WTe (space group P63/m) by the learned potential PET-MAD, at its own relaxed structure and not DFT's => MLIP-relaxed volume 28.64 Å³/atom, formation energy from a machine learning potential at its own optimized geometries -0.067 eV atom⁻¹, MLIP energy above competing phases (MLIP-relaxed structures) 29 meV/atom
La2Mo2Te5 (space group C2/m) by r²SCAN+rVV10 => volume 30 Å³/atom
Ba2YNbO6 (space group Fm-3m) by r²SCAN => G 85 GPa, elastic modulus (E) 214 GPa; vs experimental value: Young's modulus = 217 GPa (nanoindentation)
Tm2Te (space group P63/mmc) by GGA-PBEsol => volume 29 Å³/atom